[MACE-MPA-0 (machine-learned potential)] ZrO₂ in P4₂/nmc: cell volume per atom = 12 A^3/atom [lab value: volume 11.16 Å³/atom (diffraction)]
[DFT-PBEsol] Mg₄Al₃InP₄O₂₀ in P1: cell volume per atom = 13 A^3/atom